First-principles data

When LaFeSi in P4/nmm (+1% uniaxial strain along [110]) is calculated with MACE-MPA-0 (machine-learned potential), the lowest zone-centre optic mode frequency (negative when imaginary) is 82.04 cm^-1.
When AuF₂ in Pbca is calculated with rVV10, the formation energy from the elements is -0.94 eV/atom.
When VPtNi in C2/c (+2.4% biaxial strain in the (001) plane, other dimensions held) is calculated with DFT-PBEsol, the mean distance to the closest neighbouring atom is 2.612 Å, the shortest center-to-vertex distance in the Pt coordination polyhedron is 2.613 Å and the d_max from Pt to its first coordination shell is 2.765 Å.
When W₆Mo in Fmmm is calculated with GFN1-xTB (tight binding), the volume per atom is 17.3 A^3/atom.
When LiScF₄ in R3̄m (at 5 GPa) is calculated with DFT-PBE, the volume per atom is 10.7 A^3/atom.
In experiments on unstrained LiTaO3 (R3c), the band gap is 4.8 eV (powder, UV-vis diffuse reflectance). When ferroelectric LiTaO₃ (-1.5% biaxial strain in the (0001) plane) is calculated with HSE06@PBE, the computed band gap E_g is 5.71 eV.
When GeSn₂N₄ in P2₁/m is calculated with DFT-PBE, the electron effective mass m* is 0.11 m₀.
We ran r2SCAN+D3(BJ) on W₂SSeTe₂ in P3m1 (-1.5% biaxial strain in the (0001) plane) and found that its computed direct band gap is 1.376 eV.